First-principles data

Calculations on hexagonal B4N3Sb (space group P-6m2, hexagonal) with PBE+D3(BJ) yield a crystal density of 3.368 g/cm^3, an average nearest-neighbour interatomic distance of 1.731 Å, a lattice constant a of 2.999 Å, a lattice parameter c of 13.11 Å and a ⟨d⟩ from the Sb site to its 3 NNs of 1.731 Å.
With PBE, we obtain for rhombohedral scandium aluminate (ScAlO3) (space group R32, rhombohedral) (remark: without LO-TO splitting) a maximum zone-center phonon frequency (no LO-TO splitting) of 659 cm^-1.
Calculations on a sheet of CdI2 with PBE yield an ionization potential of 6.41 eV.
With PBEsol, we obtain for tetragonal Al2LaO6Y (space group I-42m, tetragonal) (-0.8% uniaxial strain along [100]) a strain energy per atom of 0.680 meV/atom and a uniaxial stress (+ tensile, − compressive) of -2.516 GPa.
With PBE, we obtain for tetragonal Hf2SSeSi2 (space group P4mm, tetragonal) (+1% uniaxial strain along [001]) an atomic volume of 17.7 Å3/atom.
With MACE-MPA-0 (machine-learned potential), we obtain for cubic DyFe4Lu (space group F-43m, cubic) (-2.4% biaxial strain in the (001) plane) an atomic volume of 15.4 Å3/atom.
Calculations on magnesium aluminate spinel (space group Fd-3m, cubic) (-1.5% biaxial strain in the (001) plane) with GLLB-SC yield a calculated Eg (direct) of 9.081 eV.
With Stillinger-Weber (force field), we obtain for monoclinic SSeTe2Zn4 (space group Pm, monoclinic) (at 0.5 GPa) an atomic volume of 24.8 Å3/atom.
With PBEsol, we obtain for Ta3AlC2 (space group P63/mmc) a density of electronic states g(E) within roughly 0.4 eV on either side of the Fermi level of 0.196 states/eV per atom.
Calculations on tetragonal strontium titanate (SrTiO3) (space group P4mm, tetragonal) (at 5 GPa) with PBEsol (remark: without LO-TO splitting) yield a maximum zone-center phonon frequency (no LO-TO splitting) of 565 cm^-1. In the lab, SrTiO3 (cubic perovskite, Pm-3m) at ambient pressure shows a highest zone-centre phonon of 544 cm⁻¹ (single crystal, 300 K, infrared ellipsometry).
With r2SCAN+D3(BJ), we obtain for body-centered cubic sodium (at 6 GPa) a density of electronic states g(E) within roughly 0.2 eV on either side of the Fermi level of 0.358 states/eV per atom, an average Fermi velocity of 12.09 10⁵ m/s, an unscreened plasma energy averaged over polarisation directions of 7.248 eV and an orientationally averaged ρλ figure of merit of 10.99 10⁻¹⁶ Ω m². In experiments on Na (Im-3m) at ambient pressure, the plasma energy is 5.7 eV (Drude fit to optical data).
With PBE, we obtain for rhombohedral AuPt (space group R-3m, rhombohedral) a C13 of 145.6 GPa, a C33 of 256.6 GPa, a C44 of 27.58 GPa, a νH of 0.390, a speed of sound (longitudinal, polycrystalline) of 3.589 km/s and a speed of sound (shear waves, polycrystal) of 1.525 km/s.
With PBE+SOC, we obtain for tetragonal C2SnZr (space group P-4m2, tetragonal) a hole effective mass (harmonic mean over directions) of 0.564 m_e.
With PBEsol, we obtain for hexagonal Li3P (space group P63/mmc) (+0.5% biaxial strain in the (11-20) plane) (remark: without LO-TO splitting) a maximum zone-center phonon frequency (no LO-TO splitting) of 482 cm^-1.
Calculations on trigonal CuS2Zn (space group P3m1, trigonal) (+3% biaxial strain in the (0001) plane) with PET-MAD-S 1.6 (machine-learned potential) yield an atomic volume of 19.1 Å3/atom.
Calculations on spinel cadmium indate with PBE (remark: doubtful) yield a hole effective mass (harmonic mean over directions) of 3.485 m_e.
With PBEsol, we obtain for MnFePd3Ni3 (space group Amm2) a lattice constant a of 3.682 Å, a b lattice parameter of 7.444 Å, a lattice parameter c of 7.313 Å, a crystal density of 10.04 g/cm^3 and an average nearest-neighbour interatomic distance of 2.549 Å.
Calculations on monoclinic Cu2Ni2Ru (space group C2/m, monoclinic) (+3% biaxial strain in the (100) plane, other dimensions held) with PBEsol (remark: doubtful) yield a strain energy per atom of 26.27 meV/atom.
Calculations on tetragonal Co6TaTi (space group P4/mmm, tetragonal) with PET-OMat-S (machine-learned potential) yield a C44 of 158.2 GPa.
Calculations on rhombohedral AlBiO6Sc2 (space group R3, rhombohedral) (+2.25% shear strain between [11-20] and [0001]) with PBE yield an average nearest-neighbour interatomic distance of 2.018 Å, a shortest Sc–X distance (X in the first shell) of 2.060 Å and a maximum first-shell bond length around scandium of 2.283 Å.
With r2SCAN, we obtain for cubic barium titanate (remark: doubtful: it includes the strain energy of another functional's geometry) a heat of formation of -3.45 eV atom⁻¹. Experiment gives BaTiO3 (tetragonal, P4mm) a formation enthalpy of -1641 kJ/mol, or -3.402 eV/atom.
With PBEsol, we obtain for BaH2 (space group Pnma) (-1.2% uniaxial strain along [100]) (remark: without LO-TO splitting) a maximum zone-center phonon frequency (no LO-TO splitting) of 970 cm^-1.
Calculations on WCo3PtPd3 (space group P-4m2) (on the lattice of WCo3PtNi3) with r2SCAN yield a density of electronic states g(E) within roughly 0.2 eV on either side of the Fermi level of 0.560 states/eV per atom, a near-EF spin polarization of -47.24 % and a largest atomic spin magnetic moment of 1.314 μ_B.
With PBE, we obtain for tetragonal Hf3S8Ti (space group I-42m, tetragonal) a calculated Eg (direct) of 0.638 eV.